DFT results

DFT (PBEsol) predicts that Ba3 Mn1 O8 V1 in R3m has a formation energy per atom of -2.66 eV atom⁻¹.

DFT (PBE) predicts that Ir1 Ni1 Pt2 Si4 in Pm (remark: doubtful: it includes the strain energy of another functional's geometry) has a formation energy per atom of -0.61 eV atom⁻¹.

PET-MAD-S 1.6 (machine-learned potential) predicts that As2 B8 P3 Sb3 in P3m1 has a formation energy per atom of 0.04 eV atom⁻¹.

r2SCAN meta-GGA gives Ir1 Ni3 Si4 in Pm (remark: doubtful: it includes the strain energy of another functional's geometry) a formation energy per atom of -0.55 eV atom⁻¹.

PET-MAD-S 1.6 (machine-learned potential) predicts that w-boron nitride in P6_3mc has a formation energy per atom of -1.34 eV atom⁻¹. When BN (P63mc) is measured, the formation enthalpy is -263.2 kJ/mol (powder, 298.15 K, fluorine bomb calorimetry).

DFT (PBEsol) predicts that Ag3Cu3SnSb in Pmm2 has a formation energy per atom of 0.06 eV atom⁻¹.

DFT (PBEsol) gives Ir1 Ru2 Si4 Ti1 in Pm a formation energy per atom of -0.56 eV atom⁻¹.

DFT (PBEsol) gives HfZr3O8 in I-42m a formation energy per atom of -3.57 eV atom⁻¹.

PET-OMat-S (machine-learned potential) predicts that WC-type tantalum(IV) carbide has a formation energy per atom of -0.23 eV atom⁻¹. As measured, TaC (Fm-3m) has a formation enthalpy of -146.5 kJ/mol, or -0.7592 eV/atom (298 K).

LAK gives Ge1 Pt2 in P6_3/mmc (remark: doubtful: it includes the strain energy of another functional's geometry) a formation energy per atom of -0.19 eV atom⁻¹.

PET-OMat-S (machine-learned potential) gives Hg2 Pb2 S1 Se3 in Pm a formation energy per atom of -0.33 eV atom⁻¹.

rVV10 gives Ni3 Pd1 in Pmmn (ferromagnetic order) (remark: doubtful: it includes the strain energy of another functional's geometry) a formation energy per atom of 0.07 eV atom⁻¹.